Computed values

With DFT (LDA), we obtain for ordered Zr0.5Ti0.5O2 (I-4m2) (remark: without LO-TO splitting) a highest phonon wavenumber at q = 0 (without LO–TO splitting) of 682 cm-1. In the lab, Zr0.5Ti0.5O2 (alloy, Pbcn) shows a highest zone-centre phonon of 799 cm⁻¹ (Raman spectroscopy).
With MACE-MPA-0 (machine-learned potential), we obtain for Sc2O3 (Pbcn) an atomic volume of 11.5 Å³/atom. As measured, Sc2O3 (Ia-3) has a volume of 11.89 Å³/atom (296 K, diffraction).
With DFT-PBE, we obtain for FeCo2NiB2 (Fmm2) (-1% equibiaxial strain in (100)) a DOS within ~0.2 eV of EF of 0.979 states/eV per atom, an electron spin polarization in an energy window around EF of -48.19 % and a maximum atom-resolved spin moment of 1.859 μB.
Calculations on Cd2AsI (P3m1) with r²SCAN+rVV10 yield an atomic volume of 33.2 Å³/atom.
With DFT-PBEsol, we obtain for CoCu (P-6m2) a formation energy of 0.16 eV atom⁻¹.
With SevenNet-0 (machine-learned potential), we obtain for Nb4Co7Ge6 (Im-3m) an atomic volume of 13.5 Å³/atom.
With SevenNet-l3i5 (machine-learned potential), we obtain for Ni2CuSn (Fm-3m) an atomic volume of 13.3 Å³/atom. In the lab, Ni2CuSn (Fm-3m) shows a volume of 13.05 Å³/atom (diffraction).
Calculations on Li8HfO6 (R-3) with HSE06@PBE yield a calculated direct gap Eg,dir of 7.443 eV.
Calculations on C (R-3m) with DFT-HSE06 yield a calculated E_gap of 0.00 eV. Experimentally, C (diamond, Fd-3m) has a band gap of 5.5 eV (bulk).
With HSE06+D3(BJ)-ATM, we obtain for ZnSe (P63mc) (on the lattice of ZnS) a calculated direct gap Eg,dir of 3.009 eV. Experimentally, unstrained ZnSe (sphalerite, F-43m) has a band gap of 2.58 eV (at Γ).
With rev-vdW-DF2, we obtain for WMoSe3Te (P3m1) a formation energy of -0.45 eV atom⁻¹.
Calculations on CaCu5-type YNi5 with DFT-PBE yield a density of 7.767 g/cm3, an avg. NN distance rNN of 2.495 angstrom, a unit cell dimension a of 4.882 angstrom, a lattice parameter c of 3.960 angstrom and an average distance from the Ni site to the atoms in its nearest-neighbour shell of 2.434 angstrom. When YNi5 (P6/mmm) is measured, the density is 7.76 g/cm³ (CaCu5 type, X-ray density from lattice constants) and a = 4.891, c = 3.961 Å (CaCu5 type).
With rev-vdW-DF2, we obtain for MoSeTe (P3m1) a density of 7.349 g/cm3, an avg. NN distance rNN of 2.619 angstrom, a unit cell dimension a of 3.391 angstrom, a lattice parameter c of 6.863 angstrom and an average nearest-neighbor distance at the 6-coordinate Mo site of 2.655 angstrom.
With DFT-r2SCAN, we obtain for LaBiAl2O6 (P4_2/mcm) an atomic volume of 10.8 Å³/atom.
With PET-OMAD-S+D3(BJ) (machine-learned potential), we obtain for ordered AlP0.5Sb0.5 (P3m1) (uniaxial strain ∥ [11-20]: -0.5%) an energy relative to the unstrained structure of 0.148 meV atom⁻¹ and a tension-positive uniaxial stress of -0.409 GPa.
With DFT-PBE, we obtain for ordered In0.75Ga0.25Sb (P-43m) (remark: doubtful) a VRH shear modulus G of 14.84 GPa, a modulus of elasticity (Hill average) of 39.42 GPa, an elastic tensor component C11 of 53.48 GPa, an elastic tensor component C12 of 30.78 GPa, an elastic tensor component C44 of 17.75 GPa and a Voigt-Reuss-Hill Poisson ratio ν_VRH of 0.329.